cubic GaP (F-43m, cubic), on the lattice of InP by DFT-LDA -> bulk modulus B 23 GPa; vs experiment: unstrained GaP (zincblende, F-43m): bulk modulus = 88.2 GPa (ultrasonic)
YLuO3 (P3m1) by DFT (PBE) -> bulk modulus B 146 GPa
orthorhombic HfVNb2Si8 (Imm2, orthorhombic) by MACE-MPA-0 (machine-learned potential) -> bulk modulus B 159 GPa
Ge5Si (P2/m) by SevenNet-l3i5 (machine-learned potential) -> bulk modulus B 69 GPa
Y2ScAlO6 (P-6m2) by r2SCAN meta-GGA -> bulk modulus B 174 GPa
tetragonal SnSi4C5 (I-4, tetragonal) by PET-OMat-S (machine-learned potential) -> bulk modulus B 186 GPa
rhombohedral Sb2Te3 (R-3m, rhombohedral) by PBE+D3(BJ) -> bulk modulus B 40 GPa; vs experiment: bulk modulus = 30.2 GPa (powder, high-pressure X-ray diffraction)
orthorhombic WMo2Si6 (C222, orthorhombic) by PET-MAD-S 1.6 (machine-learned potential) -> bulk modulus B 187 GPa
cubic Lu4PN3 (Pm-3m, cubic) by DFT (PBEsol) (remark: doubtful) -> bulk modulus B 137 GPa
trigonal In2AlNP2 (P3m1, trigonal) by MACE-MPA-0 (machine-learned potential) -> bulk modulus B 82 GPa
MgLiBi (F-43m) by DFT (PBEsol) -> bulk modulus B 37 GPa
Li3Cd (Fm-3m) by DFT (PBEsol) -> bulk modulus B 25 GPa